Task: estimate the DD-r2SCANH result for KTaF$_6$ (space group P4$_2$/mcm, tetragonal).
Answer: computed smallest direct gap 12.70 eV

Task: estimate the BLYP result for CsBaP (space group F$\bar{4}$3m, cubic).
Answer: computed smallest direct gap 1.804 eV

Q: What does evGW0@r2SCAN give for CO$_2$ (space group P4$_2$/mnm, tetragonal) (under 4 GPa pressure)?
A: The computed smallest direct gap is 11.77 eV.

Task: estimate the HSE06+D3 result for C2N2 (space group Pbca) (at 0.5 GPa).
Answer: computed smallest direct gap 6.141 eV

Q: What does SOGGA give for Sr$_2$MgBr$_6$ (space group C2/m, monoclinic)?
A: The computed smallest direct gap is 3.212 eV.

Task: estimate the HSE06 hybrid DFT result for Zr$_{27}$O$_{49}$ (space group P3m1, trigonal) ((11$\bar{2}$0) plane strained biaxially by +1.6%).
Answer: computed smallest direct gap 0.664 eV

Task: estimate the HSE12s result for BaCa$_3$O$_4$ (space group Cmmm, orthorhombic) (under 1.5 GPa pressure).
Answer: computed smallest direct gap 4.589 eV

Q: What does HSE06+D3 give for ZrPt$_2$S$_6$ (space group C2/m, monoclinic) (under uniaxial strain of -1.5% in the [010] direction)?
A: The computed smallest direct gap is 1.950 eV, the energy relative to the unstrained cell is 2.524 meV/atom and the uniaxial stress, positive in tension is -2.596 GPa.

Task: estimate the GW (G0W0 from HSE06) result for Sc2GaAlN4 (space group I-4) (+1.5% uniaxial strain along [110]).
Answer: computed smallest direct gap 4.442 eV

Q: What does r2SCAN meta-GGA give for TiSi4C5 (space group R3m) (+2% uniaxial strain along [1-100])?
A: The computed smallest direct gap is 1.512 eV.

Task: estimate the mTASK result for RhBiSe (space group P2$_1$3, cubic).
Answer: computed smallest direct gap 0.979 eV

Q: What does HSE06 hybrid DFT give for AlNbO$_4$ (space group Cmcm, orthorhombic)?
A: The computed smallest direct gap is 5.321 eV.

Q: What does TASK give for ZnTa2O6 (space group P42/mnm) (+1.5% biaxial strain in the (100) plane)?
A: The computed smallest direct gap is 3.976 eV.
Experiment gives unstrained ZnTa2O6 (Pbcn) a band gap of 4.36 eV.

Q: What does vdW-DF2 give for C$_2$H$_8$ClNOGe (space group P$\bar{1}$, triclinic) (under 4.5 GPa pressure)?
A: The computed smallest direct gap is 3.836 eV.

Q: What does RS-DDH give for PbCO$_3$ (space group R32, rhombohedral)?
A: The computed smallest direct gap is 5.845 eV.
Experimentally, PbCO3 (Pnma) has a band gap of 4.4 eV.

Task: estimate the HSE06 hybrid DFT result for chalcopyrite AgGaSe$_2$.
Answer: computed smallest direct gap 1.456 eV and median energy of the optical transitions 5.870 eV
In experiments on it, the band gap is 1.7 eV (optical absorption edge).

Q: What does HSE06 hybrid DFT give for ZnCdTe2 (space group P-4m2) (+3% uniaxial strain along [110], other dimensions held)?
A: The computed smallest direct gap is 1.603 eV.

Q: What does MN12-SX give for Al2H2FBr3 (space group P3m1)?
A: The computed smallest direct gap is 3.968 eV.

Q: What does DFT-LDA give for AsS2 (space group C2/m)?
A: The computed smallest direct gap is 1.263 eV.

Q: What does LAK give for MgPb$_5$Se$_6$ (space group R32, rhombohedral)?
A: The computed smallest direct gap is 1.818 eV.

Q: What does DD-RSH-CAM give for Cs2UO2Cl4 (space group C2/m) (+2.25% biaxial strain in the (001) plane)?
A: The computed smallest direct gap is 7.139 eV.

Q: What does EV93 give for Na$_4$SeO$_5$ (space group I4, tetragonal)?
A: The computed smallest direct gap is 2.190 eV.

Q: What does DD-PBE0 give for CB$_4$Cl$_6$O (space group R3m, rhombohedral)?
A: The computed smallest direct gap is 6.914 eV.

Task: estimate the DD-r2SCANH result for Li$_2$TlAsS$_4$ (space group I$\bar{4}$2m, tetragonal) ((100) plane strained biaxially by +1.5%).
Answer: computed smallest direct gap 2.979 eV and median energy of the optical transitions 7.174 eV